{"formula": "BiS2", "sg": "P6_3/mmc", "xc": "PBE+D3(BJ)", "formation energy per atom [eV/atom]": -0.06}
{"formula": "AlCuNi2", "sg": "P3m1", "xc": "PBEsol", "remark": "doubtful: it includes the strain energy of another functional's geometry", "formation energy per atom [eV/atom]": -0.35, "measured": "AlCuNi2 (alloy, Pm-3m): formation enthalpy -155.6 kJ/mol (high-temperature direct reaction calorimetry)"}
{"formula": "BiSbTe3", "case": "freestanding sheet", "xc": "LDA", "remark": "doubtful: it includes the strain energy of another functional's geometry", "formation energy per atom [eV/atom]": -0.10}
{"formula": "BGaN3Y", "sg": "P3m1", "xc": "r2SCAN", "remark": "doubtful", "formation energy per atom [eV/atom]": -0.48}